Sc2SbP (space group P63/mmc) was studied in r2SCAN+rVV10, where its volume equals 21.8 Å³ per atom.

Within r2SCAN+rVV10, Ag3InGa2Se6 (space group I-4) is found to have a volume of 25.5 Å³ per atom.

alpha-quartz-type gallium arsenate was studied in r²SCAN, where its volume equals 13.8 Å³ per atom. In experiments on it, the volume is 13.61 Å³/atom (173 K, diffraction).

Within r2SCAN+rVV10, TiTaMo (space group Cm) (no spin) is found to have a volume of 16.6 Å³ per atom.